| formula | space group | theory | remark | result | experiment |
|---|---|---|---|---|---|
| Be2Fe10Sc5Y | Imm2 | DFT-r2SCAN | the magnetic order is undecided | largest atomic moment 2.49 μB; magnetisation 0.73 T; size of the spin polarisation at Fermi level 36 %; lead of parallel spins over the best other order 4 meV per magnetic atom | - |
| Ni2FeF7 | C2221 | r²SCAN+U | - | largest atomic moment 4.04 μB; magnetisation 0.00 T; lead of parallel spins over the best other order -51 meV per magnetic atom | - |
| CdFe2SnO6 | Pbcm | r²SCAN+U | - | largest atomic moment 3.91 μB; magnetisation 0.00 T; lead of parallel spins over the best other order -193 meV per magnetic atom | - |
| CrFeCuAgO4 | Pmc21 | r²SCAN+U | - | largest atomic moment 3.98 μB; magnetisation 0.00 T; lead of parallel spins over the best other order -22 meV per magnetic atom | - |
| CrCa3O4 | Pmmm | DFT-HSE06 | - | largest atomic moment 2.65 μB; magnetisation 0.00 T; lead of parallel spins over the best other order -327 meV per magnetic atom | - |
| Fe3LaSr2O9 | P-3c1 | r²SCAN+U | - | largest atomic moment 3.72 μB; magnetisation 0.00 T; lead of parallel spins over the best other order -15 meV per magnetic atom | ordered moment 2.53 μB (for Fe, 5 K, neutron powder diffraction) |
| MnSrN2 | I-42d | DFT-r2SCAN | - | largest atomic moment 2.50 μB; magnetisation 0.62 T; size of the spin polarisation at Fermi level 100 %; lead of parallel spins over the best other order 10 meV per magnetic atom | - |
| VNiF4 | Pmna | r²SCAN+U | the magnetic order is undecided | largest atomic moment 1.57 μB; magnetisation 0.13 T; lead of parallel spins over the best other order -13 meV per magnetic atom | - |
| VSb2Se7 | P-1 | HSE06+D3 | - | largest atomic moment 1.29 μB; magnetisation 0.00 T | - |
| Rh2Co | Pnma | DFT-r2SCAN | - | largest atomic moment 2.23 μB; magnetisation 0.97 T; size of the spin polarisation at Fermi level 23 %; lead of parallel spins over the best other order 38 meV per magnetic atom | - |
| NiO2 | Pa-3 | r²SCAN+U | - | largest atomic moment 1.66 μB; magnetisation 0.00 T; lead of parallel spins over the best other order -16.1 meV per magnetic atom | - |
| Ni7B | P63/mmc | DFT-r2SCAN | the magnetic order is undecided | largest atomic moment 0.86 μB; magnetisation 0.00 T; size of the spin polarisation at Fermi level 0.00 %; lead of parallel spins over the best other order -1 meV per magnetic atom | - |
| lithiated spinel lithium manganese(III) oxide | - | r²SCAN+U | - | largest atomic moment 3.30 μB; magnetisation 0.00 T; lead of parallel spins over the best other order -57 meV per magnetic atom | LiMnO2 (Pmmn): ordered moment 3.69 μB (for Mn, 11 K, neutron powder diffraction) |
| ZnMn2SiS5 | P21 | r²SCAN+rVV10 | - | largest atomic moment 4.12 μB; magnetisation 0.00 T; lead of parallel spins over the best other order -90 meV per magnetic atom | - |
| Cu2BaO3 | P41212 | r²SCAN+U | - | largest atomic moment 0.61 μB; magnetisation 0.00 T; lead of parallel spins over the best other order -49.3 meV per magnetic atom | - |
| TiZrF6 | Fm-3m | r²SCANh | - | largest atomic moment 1.37 μB; magnetisation 0.00 T; lead of parallel spins over the best other order -3 meV per magnetic atom | - |
| CrTiO4 | Cc | r²SCAN+U | - | largest atomic moment 1.88 μB; magnetisation 0.39 T; lead of parallel spins over the best other order 25 meV per magnetic atom | - |
| PtMn3H | P-4m2 | DFT-r2SCAN | - | largest atomic moment 3.42 μB; magnetisation 0.00 T; size of the spin polarisation at Fermi level 0.00 %; lead of parallel spins over the best other order -250 meV per magnetic atom | - |
| WTi2Al3La4Ba2O18 | P-3 | DFT-HSE06 | - | largest atomic moment 1.16 μB; magnetisation 0.10 T | - |
| RuNaO3 | R-3 | DFT-HSE06 | - | largest atomic moment 1.55 μB; magnetisation 0.00 T; lead of parallel spins over the best other order -135 meV per magnetic atom | - |
| Sn2InCo | P4/nmm | DFT-r2SCAN | the magnetic order is undecided | largest atomic moment 0.44 μB; magnetisation 0.00 T; size of the spin polarisation at Fermi level 0.00 %; lead of parallel spins over the best other order -2 meV per magnetic atom | - |
| Ni5Ca6LiN6 | P2/m | DFT-PBEsol | - | largest atomic moment 0.57 μB; magnetisation 0.00 T; size of the spin polarisation at Fermi level 0.00 %; lead of parallel spins over the best other order -5 meV per magnetic atom | - |
| Ni3Mo8N12 | P312 | DFT-r2SCAN | the magnetic order is undecided | largest atomic moment 1.30 μB; magnetisation 0.05 T; size of the spin polarisation at Fermi level 29 %; lead of parallel spins over the best other order -15 meV per magnetic atom | - |
| AgMoO5P | C2/c | r²SCAN+U | - | largest atomic moment 1.14 μB; magnetisation 0.00 T; lead of parallel spins over the best other order -2 meV per magnetic atom | - |